{"formula": "AuInTe2", "sg": "P-1, #2", "xc": "r2SCAN+rVV10 shifted to the HSE06 gap", "refractive index at 589 nm in a direction 50° from the a axis": 3.78, "RI at 589 nm (30° from the c axis)": 4.05, "n (λ = 589 nm, E at 32° to b)": 4.36}
{"formula": "Rb2SiSe3", "sg": "C2/m, #12", "xc": "r2SCAN+rVV10 shifted to the HSE06 gap", "refractive index along the b axis at 589 nm": 2.01, "index of refraction for a-polarized light (589 nm)": 2.13, "index of refraction at 589 nm for light polarized perpendicular to the ab-plane": 2.15}
{"formula": "NaZnVCl6", "sg": "P-31c", "xc": "r2SCAN+U shifted to the HSE06 gap", "no(589 nm)": 1.88, "refractive index nc at 589 nm": 1.83}
{"formula": "SrEu(OH)2Br2", "sg": "Cm, #8", "xc": "r2SCAN shifted to the HSE06 gap", "refractive index (589 nm, nearly ⊥ ab plane)": 1.78, "refractive index at 589 nm in a direction 7° from the a axis": 1.80, "refractive index along the b axis at 589 nm": 1.83}
{"formula": "CoGeOSe", "sg": "Pca21", "xc": "r2SCAN shifted to the HSE06 gap", "index of refraction for a-polarized light (589 nm)": 3.18, "refractive index along the b axis at 589 nm": 2.86, "refractive index nc at 589 nm": 3.24}
{"formula": "C9H15NO7S", "sg": "P1, #1", "xc": "r2SCAN+rVV10 shifted to the HSE06 gap", "refractive index at 589 nm in a direction 32° from the a axis": 1.57, "n (λ = 589 nm, E at 31° to b)": 1.60, "refractive index (589 nm, nearly ⊥ ab plane)": 1.62}
{"formula": "CuC6N2H4SCl", "sg": "Ima2, #46", "xc": "r2SCAN+rVV10 shifted to the HSE06 gap", "index of refraction for a-polarized light (589 nm)": 2.69, "refractive index along the b axis at 589 nm": 1.93, "refractive index nc at 589 nm": 2.32}
{"formula": "Cs6UO6", "sg": "R-3, #148", "xc": "r2SCAN+rVV10 shifted to the HSE06 gap", "no(589 nm)": 1.92, "refractive index nc at 589 nm": 1.90}
{"formula": "LiBiCuO3", "sg": "P-1, #2", "xc": "r2SCAN shifted to the HSE06 gap", "n (λ = 589 nm, E at 47° to b)": 2.02, "RI at 589 nm (32° from the c axis)": 2.23, "index of refraction for a-polarized light (589 nm)": 2.65}
{"formula": "Mg2CdZnO4", "sg": "I-42m, #121", "xc": "r2SCAN shifted to the HSE06 gap", "no(589 nm)": 1.90, "refractive index nc at 589 nm": 1.89}
{"formula": "TlCdCl2F", "sg": "P2_1/m, #11", "xc": "r2SCAN+rVV10 shifted to the HSE06 gap", "refractive index at 589 nm in a direction 25° from the a axis": 1.89, "RI at 589 nm (43° from the c axis)": 1.93, "refractive index along the b axis at 589 nm": 1.95}
{"formula": "RbPaBi2", "sg": "R-3m, #166", "xc": "r2SCAN shifted to the HSE06 gap+SOC", "no(589 nm)": 3.62, "refractive index nc at 589 nm": 3.19}
{"formula": "InIrS", "sg": "Pmn2_1, #31", "xc": "r2SCAN shifted to the HSE06 gap", "index of refraction for a-polarized light (589 nm)": 4.00, "refractive index along the b axis at 589 nm": 4.84, "refractive index nc at 589 nm": 4.81}
{"formula": "SrSnS2", "sg": "P2_1/c, #14", "xc": "r2SCAN+rVV10 shifted to the HSE06 gap", "refractive index at 589 nm in a direction 16° from the a axis": 3.21, "RI at 589 nm (10° from the c axis)": 3.40, "refractive index along the b axis at 589 nm": 3.53}
{"formula": "BaSCl", "sg": "Immm", "xc": "r2SCAN+rVV10 shifted to the HSE06 gap", "index of refraction for a-polarized light (589 nm)": 1.90, "refractive index along the b axis at 589 nm": 1.95, "refractive index nc at 589 nm": 1.88}
{"formula": "SrCaMgSbAs", "sg": "Cmc21", "xc": "r2SCAN+rVV10 shifted to the HSE06 gap", "index of refraction for a-polarized light (589 nm)": 3.47, "refractive index along the b axis at 589 nm": 3.49, "refractive index nc at 589 nm": 3.32}
{"formula": "C12H12N2O5S", "sg": "P-1", "xc": "r2SCAN+rVV10 shifted to the HSE06 gap", "n (λ = 589 nm, E at 50° to b)": 1.56, "refractive index at 589 nm in a direction 36° from the a axis": 2.02, "RI at 589 nm (43° from the c axis)": 2.57}
{"formula": "Cs2AgPuBr6", "sg": "P-3m1", "xc": "r2SCAN+rVV10 shifted to the HSE06 gap", "no(589 nm)": 1.81, "refractive index nc at 589 nm": 1.83}
{"formula": "BaSrMn2O5", "sg": "P4/mmm, #123", "xc": "r2SCAN+U shifted to the HSE06 gap", "no(589 nm)": 2.32, "refractive index nc at 589 nm": 2.13}
{"formula": "SrEuCu2S2F2", "sg": "P4mm, #99", "xc": "r2SCAN shifted to the HSE06 gap", "no(589 nm)": 2.39, "refractive index nc at 589 nm": 2.23}
{"formula": "Ca2Pd3O8", "sg": "R-3m, #166", "xc": "r2SCAN shifted to the HSE06 gap", "no(589 nm)": 2.61, "refractive index nc at 589 nm": 2.36}
{"formula": "K2LaTa5O15", "sg": "P4/mbm, #127", "xc": "r2SCAN shifted to the HSE06 gap", "no(589 nm)": 2.12, "refractive index nc at 589 nm": 2.15}
{"formula": "GaPO4", "sg": "Cc, #9", "xc": "r2SCAN shifted to the HSE06 gap", "refractive index n for 589 nm light polarised nearly normal to the b–c plane": 1.57, "refractive index along the b axis at 589 nm": 1.58, "RI at 589 nm (8° from the c axis)": 1.59, "measured": "GaPO4 (P3121): refractive index 1.599 (single crystal, in the basal plane)"}
{"formula": "Cs4InSbCl12", "sg": "P4/mmm, #123", "xc": "r2SCAN+rVV10 shifted to the HSE06 gap", "no(589 nm)": 1.84, "refractive index nc at 589 nm": 1.86}
{"formula": "Sc2CrTeO8", "sg": "Cmmm, #65", "xc": "r2SCAN shifted to the HSE06 gap", "index of refraction for a-polarized light (589 nm)": 2.44, "refractive index along the b axis at 589 nm": 1.99, "refractive index nc at 589 nm": 2.21}
{"formula": "NiZrTeO6", "sg": "P-31c, #163", "xc": "r2SCAN+U shifted to the HSE06 gap", "no(589 nm)": 2.10, "refractive index nc at 589 nm": 1.96}
{"formula": "K3InBr4", "sg": "I4/mmm", "xc": "r2SCAN+rVV10 shifted to the HSE06 gap", "no(589 nm)": 1.99, "refractive index nc at 589 nm": 1.86}
{"formula": "KYCdSe3", "sg": "Cmcm", "xc": "r2SCAN+rVV10 shifted to the HSE06 gap", "index of refraction for a-polarized light (589 nm)": 2.53, "refractive index along the b axis at 589 nm": 2.41, "refractive index nc at 589 nm": 2.55}
{"formula": "Na4Fe2O5", "sg": "P2_1/c, #14", "xc": "r2SCAN+U shifted to the HSE06 gap", "refractive index at 589 nm in a direction 29° from the a axis": 1.80, "RI at 589 nm (57° from the c axis)": 1.86, "refractive index along the b axis at 589 nm": 1.87}
{"formula": "Li5NpSe5", "sg": "C2/m, #12", "xc": "r2SCAN shifted to the HSE06 gap", "refractive index (589 nm, nearly ⊥ ab plane)": 2.62, "refractive index along the b axis at 589 nm": 2.66, "refractive index at 589 nm in a direction 4° from the a axis": 2.69}
{"formula": "CsLiMgPo2", "sg": "I-4m2, #119", "xc": "r2SCAN shifted to the HSE06 gap+SOC", "no(589 nm)": 2.75, "refractive index nc at 589 nm": 2.71}
{"formula": "Rb2Pa2S5", "sg": "Cmce, #64", "xc": "r2SCAN+rVV10 shifted to the HSE06 gap", "index of refraction for a-polarized light (589 nm)": 2.46, "refractive index along the b axis at 589 nm": 2.13, "refractive index nc at 589 nm": 2.13}